First-principles data

| crystal | symmetry | case | observed | theory | calculated energy gap [eV] |
|---|---|---|---|---|---|
| Al<sub>4</sub>Ni<sub>4</sub>CoTi | Cm | (010) slab, 8.1-Å-thick slab | - | hybrid DFT (HSE06) | 0.00 |
| RuLa<sub>5</sub>Se<sub>4</sub> | I4/m | (100) slab, 9.5-Å-thick slab | - | DFT (r2SCAN) | 0.00 |
| Cu<sub>4</sub>MnS<sub>5</sub> | I-4 | - | - | DFT (PBEsol) | 0.00 |
| Pd6SiSb2 | P-62m | - | - | hybrid DFT (HSE06) | 0.00 |
| NaCdAs | F-43m | (110) surface, 4.6 Å film | - | hybrid DFT (HSE06) | 1.17 |
| YRu4Sn6 | I-42m | (001) surface, 14.7 Å film | - | hybrid DFT (HSE06) | 0.00 |
| PtAg3 | I4/mmm | - | - | vdW-DF3-opt1 | 0.00 |
| LaYBi | P4/nmm | (100) surface, 4.6 Å film | - | hybrid DFT (HSE06) | 0.00 |
| half-Heusler PtLuSb | - | (110) slab, 6.8-Å-thick slab | - | DFT (r2SCAN) | 0.00 |
| Sc<sub>5</sub>S<sub>2</sub> | C2/c | (100) slab, 14.5-Å-thick slab | - | hybrid DFT (HSE06) | 0.00 |
| plutonium oxyfluoride (PuOF) | P4/nmm | (100) slab, 3.9-Å-thick slab | - | DFT (r2SCAN) | 0.18 |
| FeCo5Pd | R3m | - | - | DFT (PBEsol) | 0.00 |
| BiYO<sub>4</sub> | C2/c | (010) slab, 5.5-Å-thick slab | - | r²SCAN+D3(BJ) | 1.70 |
| InAlScYN<sub>4</sub> | P2/m | - | - | DFT (PBEsol) | 1.40 |
| W<sub>2</sub>VGeSi<sub>5</sub> | Fmm2 | - | - | SG4 | 0.00 |
| monoclinic copper germanium sulfide | - | - | band gap 1.65 eV (powder, 295 K, quantum-efficiency edge) | mBJ | 0.72 |